[DFT-HSE06] trigonal Ta₅Nb₃O₁₂ (P321): calculated minimum vertical gap between the valence and conduction bands = 0.66 eV, calculated energy gap including spin-orbit interaction = 0.50 eV, crystallographic density Dx = 10.11 g/cm3, E_hull (compound itself excluded from the hull) = 213 meV/atom
[DFT-HSE06] tetragonal MgAl₂GeAs₄ (I4̄): calculated minimum vertical gap between the valence and conduction bands = 1.39 eV, calculated energy gap including spin-orbit interaction = 1.19 eV
[DFT-HSE06] cubic RbGe (P4̄3n): calculated minimum vertical gap between the valence and conduction bands = 1.68 eV
[DFT-HSE06] rhombohedral Rh₂Sn₃S₃ (R3̄): calculated minimum vertical gap between the valence and conduction bands = 1.10 eV
[DFT-HSE06] rhombohedral LuInN₂ (R3̄m): calculated minimum vertical gap between the valence and conduction bands = 2.84 eV, calculated energy gap including spin-orbit interaction = 2.55 eV
[DFT-HSE06] WZ AlAs: calculated minimum vertical gap between the valence and conduction bands = 2.53 eV, calculated energy gap including spin-orbit interaction = 2.29 eV [expt.: AlAs (cubic, F-43m): band gap = 2.16 eV (indirect); AlAs (zincblende, F-43m): smallest direct gap = 3.02 eV (300 K, earlier measurement quoted from literature)]
[DFT-r2SCAN] cubic Al₄SiO₈ (F4̄3m): calculated minimum vertical gap between the valence and conduction bands = 3.53 eV [expt.: Al4SiO8 (mullite, Pbam): band gap = 7.7 eV (single crystal, electron energy loss)]
[DFT-r2SCAN] tetragonal GeB₂Te (I4̄2d): calculated minimum vertical gap between the valence and conduction bands = 0.75 eV
[DFT-HSE06] MgZn3O4 (P63mc): calculated minimum vertical gap between the valence and conduction bands = 3.20 eV [expt.: MgZn3O4 (alloy, P63mc): band gap = 3.83 eV (film, optical absorption)]
[DFT-HSE06] monoclinic K₁₂Pr₁₀Se₃S₂₀ (P2) (remark: 4f levels left out): calculated minimum vertical gap between the valence and conduction bands = 1.91 eV, calculated energy gap including spin-orbit interaction = 1.63 eV
[DFT-HSE06] orthorhombic AgInGaAsS₂ (Imm2): calculated minimum vertical gap between the valence and conduction bands = 0.88 eV, calculated energy gap including spin-orbit interaction = 0.86 eV, crystallographic density Dx = 4.95 g/cm3, E_hull (compound itself excluded from the hull) = 60 meV/atom
[DFT-HSE06] cubic Au₃Sn₂Si₃P₆ (I4̄3m): calculated minimum vertical gap between the valence and conduction bands = 0.33 eV
[DFT-HSE06] rhombohedral Cu₆WO₁₂ (R3̄): calculated minimum vertical gap between the valence and conduction bands = 1.08 eV
[DFT-HSE06] orthorhombic RuBeSi (Fdd2): calculated minimum vertical gap between the valence and conduction bands = 2.01 eV, calculated energy gap including spin-orbit interaction = 1.30 eV
[DFT-HSE06] orthorhombic ZnIn₂NF₅ (Pmn2₁): calculated minimum vertical gap between the valence and conduction bands = 1.89 eV
[DFT-HSE06] orthorhombic CdZnSb₂ (P2₁2₁2₁): calculated minimum vertical gap between the valence and conduction bands = 0.74 eV
[DFT-r2SCAN] triclinic Ca₃Ag₄I₁₀ (P1̄): calculated minimum vertical gap between the valence and conduction bands = 3.13 eV
[DFT-r2SCAN] rhombohedral Pb₃Sb₄O₉ (R3): calculated minimum vertical gap between the valence and conduction bands = 2.88 eV, calculated energy gap including spin-orbit interaction = 2.65 eV
[HSE06+D3] ZnIn2SiSb4 (I-42m): calculated minimum vertical gap between the valence and conduction bands = 0.99 eV, calculated energy gap including spin-orbit interaction = 0.75 eV, crystallographic density Dx = 5.66 g/cm3, E_hull (compound itself excluded from the hull) = 52 meV/atom
[DFT-r2SCAN] MgAl2SiN4 (Pc): calculated minimum vertical gap between the valence and conduction bands = 4.66 eV
[DFT-HSE06] orthorhombic Zn₂GeSiAs₄ (P222₁): calculated minimum vertical gap between the valence and conduction bands = 1.41 eV, calculated energy gap including spin-orbit interaction = 1.34 eV, crystallographic density Dx = 4.96 g/cm3, E_hull (compound itself excluded from the hull) = 1 meV/atom
[DFT-HSE06] chalcopyrite CdGeAs₂ (I4̄2d): calculated minimum vertical gap between the valence and conduction bands = 0.52 eV [expt.: band gap = 0.53 eV (chalcopyrite, 298 K)]
[DFT-HSE06] cubic YbSe₂ (Pa3̄): calculated minimum vertical gap between the valence and conduction bands = 1.52 eV
[DFT-HSE06] triclinic Lu₂Zr₃O₉ (P1̄): calculated minimum vertical gap between the valence and conduction bands = 5.28 eV, calculated energy gap including spin-orbit interaction = 5.24 eV